Calculations on MgZn2-type ScTc2 with r2SCAN yield a median-to-maximum ratio of the plasma frequencies along the three principal axes of 0.96, an integrated solar absorptance A_sol of an optically flat surface of 33 %, a luminous transmittance in daylight (200 nm film) of 0.00 %, a plasmonic FOM (−Re ε/Im ε) at 555 nm of 0.38, a R(555 nm) of 65 % and a ΔR between polarizations at 555 nm of 5 points.
Calculations on chalcostibite CuSbS2 (Pnma) with HSE06 with spin-orbit coupling yield an Eg,dir − Eg (HSE06+SOC) of 0.04 eV and a decrease in the HSE06 bandgap on including SOC of 0.01 eV.
Calculations on valentinite (antimony sesquioxide) with r²SCANh (remark: without LO-TO splitting) yield a highest Γ-point phonon frequency of 740 cm^-1. As measured, Sb2O3 (Pccn) has a highest zone-centre phonon of 683 cm⁻¹ (by Raman scattering).
Calculations on CIPS (CuInP2S6) (Cc) with a photodiode's simulation (drift-diffusion, with HSE06's gap and AMSET on r²SCAN's bands) yield a photodetector bandwidth of 9.02 GHz, a bandwidth-efficiency product of 9.02 GHz, a J_sat of 670.9 A/cm² and a QE at 213 nm of 100 %.
With r2SCAN, we obtain for the (011) surface of RbAg2AsS4 (I222) a surface energy γ of 0.2 J/m^2.
With r²SCAN+D4, we obtain for BiSb3F20 (C2) a net magnetic moment μ of 0.0 Bohr magnetons per atom.
With r²SCAN+rVV10, we obtain for a (01-12) slab of ordered In1.5Ga0.5O3 (R3, rhombohedral) a surface energy γ of 1.6 J/m^2.
Calculations on TiMoN2 (P-6m2, hexagonal) with r2SCAN yield a ρ of 7.35 g/cm3, an atomization energy per atom of 6.05 eV per atom and an electronic DOS g(EF) of 0.443 per eV per atom.